1. NaMgSb (P4/nmm): SevenNet-l3i5 (machine-learned potential) volume 27.8 Å³/atom; vs observed: volume 27.57 Å³/atom (diffraction)
2. L12-ordered Fe3Pt, +2% [001] uniaxial strain: PBEsol net moment 2.01 μB/atom; vs observed: unstrained Fe0.75Pt0.25 (alloy, Fm-3m): saturation moment per atom 2.2 μB (magnetization)
3. AlGaSb2 (P3m1): WC shear modulus (Hill average) 29.17 GPa, Young's modulus (Hill average) 73.90 GPa, elastic constant C11 95.58 GPa, elastic constant C12 35.38 GPa, elastic constant C13 25.41 GPa, elastic constant C33 111.4 GPa
4. InScAlN3 (P3m1): PET-OMat-S (machine-learned potential) energy of formation -0.95 eV/atom
5. FeNiO2 (C2/m): LDA net moment 0.00 μB/atom
6. GdMg9Pb4 (I4/mcm): PBE+U volume 26.3 Å³/atom
7. O6Pb2SnZr (P4/mmm), P = 8 GPa: r²SCAN mean electron mass 0.29 m_e
8. Ba4KOSb3 (I4/mcm), +1% [001] uniaxial strain: PBE mean transverse strain -0.260 %
9. FeMo2O18V6 (C2): PBE+U volume 13.9 Å³/atom
10. HfO6SnSr2 (P4/m), P = 12 GPa: CHGNet 0.3.0+D3(BJ) (machine-learned potential) volume 12.7 Å³/atom
11. O4Sc2Zn (R3m): LDA mean electron mass 0.79 m_e
12. Na2Ni2O3 (P21/c): PBE+U largest spin moment on one atom 1.740 μB
13. rock-salt hafnium(IV) carbide: r²SCAN+rVV10 (remark: without LO-TO splitting) top optical phonon 427 cm-1
14. LaAlO3 (I4/mcm), at 16 GPa: PBEsol lattice constant a 5.212 Å, lattice constant c 7.408 Å, density 7.061 g/cm³, mean distance to the nearest neighbour 1.981 Å, mean distance from the La site to its 4 nearest neighbours 2.503 Å; vs observed: LaAlO3 (pseudocubic perovskite, R-3c) at ambient pressure: density 6.51 g/cm³ (single crystal, 298 K)
15. B2 caesium bromide: PET-OMAD-S (machine-learned potential) volume 38.1 Å³/atom
16. TaHfPt2Te8 (P2/m): AM05 (remark: doubtful: it relaxed to a cell whose proportions differ from the given one's by over 8%) energy of formation -0.29 eV/atom
17. aluminum orthoniobate (P21/c), P = 9 GPa: MACE-MPA-0 (machine-learned potential) volume 9.3 Å³/atom
18. Ge2Si2Ti3V (Pmmm), under biaxial strain of +1.6% in the (001) plane: PBE energy relative to the unstrained cell 3.260 meV/atom, mean in-plane stress, positive in tension 2.240 GPa
19. SnSi4C5 (R3m): GFN1-xTB (tight binding) lowest optical phonon at the zone centre (negative if imaginary) 87.52 cm⁻¹
20. CoGe2IrMn2 (P-6m2), under biaxial strain of -2% in the (0001) plane: PBEsol volume 12.5 Å³/atom
21. Ga2Pd2Sm (I4/mmm), -0.8% [100] uniaxial strain: MACE-MPA-0 (machine-learned potential) volume 19.2 Å³/atom; vs observed: unstrained Ga2Pd2Sm (I4/mmm): volume 18.52 Å³/atom (298 K, diffraction)
22. LiMn2Te4 (Fd-3m), AFM, alternating (001) planes: PBE density 5.567 g/cm³, mean distance to the nearest neighbour 2.699 Å
23. C5PbSi4 (R3m), under biaxial strain of -3.6% in the (0001) plane: r²SCAN (remark: doubtful: the gap is so narrow that the bands may be inverted) mean electron mass 0.40 m_e
24. B2 NiMn (Pm-3m): r²SCAN volume 12.4 Å³/atom; vs observed: volume 13.23 Å³/atom (diffraction)
25. HfTiO4 (P4/mmm): PBE density 7.896 g/cm³, mean distance to the nearest neighbour 2.134 Å, lattice constant a 3.508 Å, lattice constant c 4.962 Å, mean distance from the Ti site to its 8 nearest neighbours 2.127 Å; vs observed: HfTiO4 (Pbcn): density 7.21 g/cm³
26. O9Pb3Ti2Zr (Cm): PBE+rVV10L calculated band gap 2.09 eV
27. ZnSnO2 (P4mm), at 4 GPa: PBE+D3(BJ) hole mass (harmonic mean over directions) 0.484 m_e
28. Pd2Se3Te (P21), under biaxial strain of -2.25% in the (010) plane: MACE-MPA-0 (machine-learned potential) volume 21.6 Å³/atom
29. Br6PbRb2Sr (P21/c): PET-OMat-S (machine-learned potential) volume 40.0 Å³/atom
30. Ca6MgTl (R-3m), -3% biaxial strain in the (0001) plane: SevenNet-l3i5 (machine-learned potential) volume 33.5 Å³/atom
31. Cl9In5 (R-3c), P = 1.5 GPa: PBEsol (remark: doubtful) hole mass (harmonic mean over directions) 2.542 m_e
32. W3SnSSe7 (P3m1), -2.4% biaxial strain in the (0001) plane: PBE+D3(BJ) lattice constant a 3.223 Å, lattice constant c 26.99 Å, density 8.584 g/cm³, mean distance to the nearest neighbour 2.630 Å, shortest distance from Sn to its first shell of neighbours 3.013 Å, longest distance from Sn to its first shell of neighbours 3.029 Å